Computed values

* I₆Rb₃Tb (C2): r2SCAN+rVV10 shear modulus 3 GPa, Young's modulus 9 GPa
* Ga₄Na₃Rh₄ (I4̄3m), spin-orbit: if heavy: phonons alone in r2SCAN, at 300 K phonon-limited resistivity at 300 K in r2SCAN, with any correction for spin-orbit coupling 73.54 μΩ cm, mean free path of electrons at 300 K in r2SCAN, with any correction for spin-orbit coupling 3.7 nm
* MgPd₂ (Pnma): isotropic Eliashberg theory in r2SCAN superconducting temperature by isotropic Eliashberg theory in r2SCAN 0.0 K
* InSb₄Te₇ (P3̄m1): optB86b-vdW magnetic moment 0.00 μB per atom
* AgAs₂In₃Te₂ (P4̄m2): HSEsol volume 30.1 Å³ per atom
* Cd₇MgSe₈ (F4̄3m): r2SCAN+rVV10 bulk modulus 54 GPa
* CsDyO₂ (P6₃/mmc): r²SCAN (remark: 4f moments left out) magnetic moment 0.00 μB per atom
* LiNi₄Zn₈ (I4/mmm): r²SCAN shear modulus 52 GPa, Young's modulus 134 GPa
* Hf₃N₄ (Pnma): r2SCAN+rVV10 calculated band gap 1.35 eV; vs measured: Hf3N4 (I-43d): band gap = 2.05 eV (soft X-ray absorption and emission spectroscopy)
* Cd₅RhTb₆ (Immm), (100) facet: r²SCAN work function 3.56 eV
* Cu₂O₂Pb (C2/c), temperature: 900, bands: hse06, carriers: holes, doping: 19: r2SCAN's bands fitted to HSE06's (with spin-orbit coupling) band gap of the bands used, in HSE06 with spin-orbit coupling 1.72 eV
* CsCu4Se3 (P4/mmm): r²SCAN density 6.14 g/cm³, energy above competing phases 20 meV/atom, cohesive energy 3.44 eV/atom, states at Fermi level 0.46 per eV per atom
* InSbTe₃ (R3m): HSE calculated least direct gap 1.26 eV, calculated band gap with spin-orbit coupling 0.58 eV
* In₄S₉Sb₂ (P3̄c1): r²SCAN lattice thermal conductivity along a at 300 K by the Boltzmann equation in r2SCAN 1.06 W/(m K), lattice thermal conductivity along b at 300 K by the Boltzmann equation in r2SCAN 1.06 W/(m K), lattice thermal conductivity along c at 300 K by the Boltzmann equation in r2SCAN 1.36 W/(m K), free path beyond which half of the heat is carried at 300 K by the Boltzmann equation in r2SCAN 13.3 nm, mean lattice thermal conductivity with one isotope of each element at 300 K by the Boltzmann equation in r2SCAN 1.16 W/(m K), share of the heat-carrying phonons' scattering that is by four-phonon collisions at 300 K by the Boltzmann equation in r2SCAN 11.3 %
* beta-SeO2 (Pmc21): at 0 K, r2SCAN+rVV10 largest clamped Pockels coefficient r 11.39 pm/V, largest clamped n³r 87.5 pm/V, clamped n³r over the permittivity along the field in the best direction 10.24 pm/V
* Cu₂O₇Sr₄ (P2₁/c): r2SCAN+U magnetic moment 0.00 μB per atom
* Ca₃CdO₄ (Pmmn), temperature: 300: Boltzmann equation in PET-MAD, on a structure that the potential relaxed and DFT didn't mean lattice thermal conductivity at 300 K by the Boltzmann equation in a learned potential 15.69 W/(m K), lattice thermal conductivity in its best direction at 300 K by the Boltzmann equation in a learned potential 26.55 W/(m K), lattice thermal conductivity in its worst direction at 300 K by the Boltzmann equation in a learned potential 9.70 W/(m K), ratio of the best direction's lattice thermal conductivity to the worst's at 300 K by the Boltzmann equation in a learned potential 2.74, mean lattice thermal conductivity with one isotope of each element at 300 K by the Boltzmann equation in a learned potential 15.92 W/(m K), mean width of the phonons, as a share of their frequency, at 300 K by the Boltzmann equation in a learned potential 1.94 %
* C₂Nb₂Ta (R3̄m): r²SCAN shear modulus 147 GPa, Young's modulus 373 GPa
* NSi₃V₅ (P6₃/mcm): r²SCAN shear modulus 140 GPa, Young's modulus 346 GPa
* AgGaTe₃Zn (Cm): HISS calculated band gap by HISS 1.22 eV, calculated excess of the least direct gap over the band gap by HISS 0.00 eV
* Dy2Fe3Ni (R-3m): r²SCAN (remark: 4f moments left out) magnetic moment 1.06 μB per atom
* BeO₄Zn₃ (I4̄2m): Boltzmann equation in r2SCAN share of the lattice thermal conductivity that is tunnelling between modes at 300 K by the Boltzmann equation in r2SCAN 1.00 %, ratio of the best direction's lattice thermal conductivity to the worst's at 300 K by the Boltzmann equation in r2SCAN 1.10, lattice thermal conductivity in its worst direction at 300 K by the Boltzmann equation in r2SCAN 21.67 W/(m K), mean width of the phonons, as a share of their frequency, at 300 K by the Boltzmann equation in r2SCAN 0.90 %, mean lattice thermal conductivity at 300 K by the Boltzmann equation in r2SCAN 23.09 W/(m K), mean lattice thermal conductivity in r2SCAN at 300 K in grains of 20 nm 5.4 W/(m K)
* CaNi4O6 (Cmcm): r²SCAN density 5.76 g/cm³, energy above competing phases 44 meV/atom, cohesive energy 4.92 eV/atom, states at Fermi level 0.27 per eV per atom
* Gd2Ni2In (Cmmm), (111) surface: r²SCAN work function 3.51 eV